Simulation summary

Crystal & Symmetry & Case & Method & Remark & Volume per atom [Å³ per atom] & experiment \\
\hline
rhombohedral Ga2TeSe & R3m, rhombohedral & - & optB88-vdW & - & 28 & - \\
orthorhombic BiNbTe4 & Imma, orthorhombic & biaxially strained by -1% in the (010) plane & r2SCAN meta-GGA & - & 34 & - \\
half-Heusler TiCoSb & - & - & LDA+U+SOC & - & 16 & - \\
PbHgSSe & R3m & - & DFT (PBEsol) & - & 31 & - \\
wurtzite AlAs & P63mc, hexagonal & - & r2SCAN+rVV10 & - & 23 & AlAs (F-43m): volume = 22.67 Å³/atom (diffraction) \\
Zr3Ag4Ge2 & P-62m & -2% biaxial strain in the (0001) plane & PET-OMat-S (machine-learned potential) & - & 19 & - \\
hexagonal Zr2P & P-62m, hexagonal & - & SevenNet-0 (machine-learned potential) & - & 19 & - \\
rhombohedral Li2NbOsS6 & R-3, rhombohedral & external pressure of 4 GPa & SevenNet-l3i5 (machine-learned potential) & - & 17 & - \\
trigonal GeBi3InTe7 & P3m1, trigonal & - & r2SCAN+rVV10 & - & 33 & - \\
orthorhombic HfSiO4 & Cmmm, orthorhombic & - & PET-OMat-S (machine-learned potential) & - & 10 & HfSiO4 (I41/amd): volume = 10.73 Å³/atom (diffraction) \\
HgIn & R-3m & -2.4% biaxial strain in the (0001) plane & r2SCAN meta-GGA & doubtful: the k-mesh, or the interpolation on it, may be too coarse & 25 & unstrained HgIn (R-3m): volume = 24.34 Å³/atom (diffraction) \\
SiCO4 & C2 & at 7.5 GPa & PET-OMAD-S (machine-learned potential) & - & 11 & - \\
K2PtI6 & Fm-3m & - & DFT (PBE) & - & 41 & K2PtI6 (P4/mnc): volume = 37.90 Å³/atom (diffraction) \\
In6PAs2Sb3 & Cm & -1% biaxial strain in the (100) plane & r2SCAN meta-GGA & - & 26 & - \\
Tl3Br2I & P-6m2 & -0.5% uniaxial strain along [0001] & DFT (PBEsol) & - & 37 & - \\
1T-HfS2 & P-3m1, trigonal & biaxially strained by -3.6% in the (0001) plane & PET-OMat-S+D3(BJ) (machine-learned potential) & - & 20 & - \\
V3Mn3Sn2 & Amm2 & +1.6% biaxial strain in the (001) plane & SevenNet-l3i5 (machine-learned potential) & - & 15 & - \\
Si4GeC2Sn & Pm & +4.5% biaxial strain in the (100) plane & GFN1-xTB (tight binding) & - & 17 & - \\
tetragonal Pd3As & I-4, tetragonal & biaxially strained by +1% in the (001) plane & PET-MAD-S 1.6 (machine-learned potential) & - & 15 & - \\
trigonal Hf2ZrMoN4 & P3m1, trigonal & external pressure of 5 GPa & DFT (PBEsol) & - & 11 & - \\
delafossite CuScO2 & R-3m & - & SCAN & - & 13 & volume = 12.75 Å³/atom (diffraction) \\
cubic La2FeAlO6 & Fm-3m, cubic & - & DFT-LDA & - & 10 & - \\
monoclinic Cr8GeSi13 & Cm, monoclinic & - & DFT (PBE) & - & 13 & - \\
rhombohedral In4Al4P4Sb3As & R3m, rhombohedral & biaxially strained by +1% in the (0001) plane & r2SCAN meta-GGA & - & 27 & - \\